First-principles data

orthorhombic FeYO3 | vdW-DF3-opt2 | a 5.625 Å | cell length b 7.556 Å | cell length c 5.245 Å; vs experimental value: a = 5.576, b = 7.6, c = 5.28 Å (powder XRD, on the paper's own axes)
cubic V4GaS8 | PBE0 | volume 18.6 A^3/atom; vs experimental value: volume 17.34 Å³/atom (diffraction)